Measurements on WO3 (Pm-3m) find a = 3.772 Å (powder). Measurements on WO3 (P21/c) find a density of 7.16 g/cm³ (crystalline, approximate). Calculations on WO3 (space group Pm-3m) with DFT (PBE) yield a lattice constant a of 3.827 Å, a density of 6.867 g/cm³, a mean distance to the nearest neighbour of 1.914 Å, a shortest distance from W to its first shell of neighbours of 1.914 Å and a longest distance from W to its first shell of neighbours of 1.914 Å.